Crystal & Symmetry & Case & Theory & Remark & Result & measured \\
\hline
TiO$_{2}$ & P3$_{2}$21 & ε$_{biax}$ = -0.75% in the (0001) plane & GGA-PBEsol & doubtful & hole mass (harmonic mean over directions) 1.675 m_e & unstrained TiO2 (anatase, I41/amd): hole mass 0.8 m_e \\
AlGa$_{2}$As$_{3}$ & I$\bar{4}$m2 & - & GGA-PBEsol & - & bulk modulus 70 GPa & - \\
GaVC2 & P3m1 & -1.5% uniaxial strain along [0001] & MACE-MPA-0+D3(BJ) (machine-learned potential) & - & volume 12 Å³ per atom & - \\
Co$_{2}$PtSi$_{6}$ & Immm & - & WC & - & theoretical band gap 0.0 eV & - \\
sudburyite (PdSb) & P6$_{3}$/mmc & under an applied pressure of 1 GPa & GGA-PBEsol & - & lattice constant a 4.073 Å; lattice constant c 5.561 Å; density 9.486 g/cm³; mean distance to the nearest neighbour 2.732 Å; shortest distance from Pd to its first shell of neighbours 2.732 Å; longest distance from Pd to its first shell of neighbours 2.780 Å & PdSb (NiAs type, P63/mmc) at ambient pressure: a = 4.07, c = 5.58 Å; PdSb (sudburyite, P63/mmc) at ambient pressure: density 9.41 g/cm³ (X-ray density) \\
WBaO$_{3}$ & Pm$\bar{3}$m & - & r2SCAN+rVV10 & - & theoretical band gap 0.0 eV & - \\
Mg$_{2}$NF & P$\bar{3}$m1 & - & GGA-PBE & - & formation energy -1.6 eV per atom & - \\
PbSnGe2 & P-4m2 & - & GGA-PBEsol & - & theoretical band gap 0.0 eV & - \\
HfN & P6$_{3}$/mmc & under an applied pressure of 15 GPa & GGA-PBEsol & doubtful & mean Fermi velocity 5.261 10⁵ m/s & - \\
TiMoN & I41md & +1.6% biaxial strain in the (001) plane & DFT-LDA & - & density of states within about 0.2 eV of the Fermi level 0.830 states/eV per atom & - \\
PdSeO4 & C2/c & - & GGA-PBEsol & - & mean electron effective mass 1.68 electron masses & - \\
Ti4Co7Ge6 & Im-3m & at 4.5 GPa & GGA-PBE & - & density of states within about 0.4 eV of the Fermi level 0.641 states/eV per atom & - \\
ZrHf$_{2}$C$_{2}$N & P3m1 & ε$_{biax}$ = +1.2% in the (0001) plane & GGA-PBE & - & density of states within about 0.2 eV of the Fermi level 0.172 states/eV per atom; energy relative to the unstrained cell 5.922 meV/atom; mean in-plane stress, positive in tension 6.284 GPa & - \\
ordered Sc$_{0.5}$Al$_{0.5}$N & C2/m & - & PET-OMAD-S (machine-learned potential) & - & volume 11 Å³ per atom & - \\
TiRuCoNi & F-43m & - & DFT-LDA & - & density of states within about 0.2 eV of the Fermi level 1.010 states/eV per atom; mean Fermi velocity 1.517 10⁵ m/s; spin polarisation near the Fermi level -44.98 %; largest spin moment on one atom 1.641 μB & - \\
CaF$_{2}$ & Fm$\bar{3}$m & ε$_{biax}$ = -1% in the (111) plane & DFT-LDA & - & hole mass (harmonic mean over directions) 1.779 m_e; energy relative to the unstrained cell 1.231 meV/atom; mean in-plane stress, positive in tension -1.588 GPa & - \\
Tl$_{2}$As$_{2}$SnS$_{6}$ & P$\bar{3}$ & +1.5% strain along [0001], no Poisson relaxation & GGA-PBE & - & theoretical smallest direct gap 1.174 eV & unstrained Tl2As2SnS6 (P-3): band gap 1.68 eV (powder, diffuse reflectance) \\
AlInO$_{3}$ & R3c & - & PBE+D3 & doubtful & hole mass (harmonic mean over directions) 2.603 m_e & - \\
LiGaSe2 & I-42d & - & GGA-PBE & - & hole mass (harmonic mean over directions) 0.429 m_e; shear modulus (Hill average) 17.93 GPa; Young's modulus (Hill average) 46.08 GPa; elastic constant C11 51.40 GPa; elastic constant C12 22.68 GPa & - \\
InGa3O6 & Cm & -3% uniaxial strain along [001] & PET-OMat-S (machine-learned potential) & - & energy relative to the unstrained cell 3.327 meV/atom; uniaxial stress, positive in tension -3.042 GPa & - \\
spinel Rh$_{2}$CuSe$_{4}$ & - & ε$_{biax}$ = +0.8% in the (001) plane & r²SCAN & - & volume 20 Å³ per atom & - \\
alpha-GaN & - & ε$_{biax}$ = +3% in the (0001) plane & DFT-LDA & - & volume 12 Å³ per atom & unstrained GaN (P63mc): volume 11.52 Å³/atom (diffraction) \\
ordered SnS$_{1.5}$Se$_{0.5}$ & - & 2D sheet & GGA-PBEsol & - & formation energy -0.3 eV per atom & - \\
ScBi2TiO6 & R3 & - & PET-OMat-S (machine-learned potential) & - & shear modulus (Hill average) 39.87 GPa; Young's modulus (Hill average) 106.9 GPa; elastic constant C11 197.4 GPa; elastic constant C12 117.6 GPa; elastic constant C13 80.02 GPa; elastic constant C33 116.3 GPa & - \\
BiSb$_{3}$Se$_{2}$Te$_{4}$ & - & 2D sheet & HSE06@PBE & - & ionization potential 5.3 eV & - \\
Hf$_{5}$CN$_{4}$ & I4/m & - & revTPSS & doubtful: it includes the strain energy of another functional's geometry & formation energy -1.8 eV per atom & - \\
Ho4CoAl12 & Im-3m & - & GGA-PBE & - & volume 18 Å³ per atom & - \\
MgSnAs2 & R3m & +1.5% uniaxial strain along [11-20] & GGA-PBE & - & theoretical band gap 0.0 eV & - \\
Ta$_{3}$WSTe$_{7}$ & Pm & - & DFT-LDA & - & density of states within about 0.4 eV of the Fermi level 0.547 states/eV per atom & - \\
wurtzite MgO & P6$_{3}$mc & ε$_{biax}$ = +3% in the (11$\bar{2}$0) plane & SCAN & - & volume 12 Å³ per atom & unstrained MgO (Fm-3m): volume 9.34 Å³/atom (300 K, diffraction) \\
ScSi2TaO8 & I-4m2 & +2% uniaxial strain along [001] & GGA-PBE & - & hole mass (harmonic mean over directions) 2.368 m_e; energy relative to the unstrained cell 4.863 meV/atom; uniaxial stress, positive in tension 7.084 GPa & - \\
wurtzite InSb & - & under biaxial strain of +1.6% in the (0001) plane, other dimensions fixed & PBEsol0 & - & theoretical smallest direct gap 0.612 eV & unstrained InSb (sphalerite, F-43m): band gap 0.17 eV (300 K, direct) \\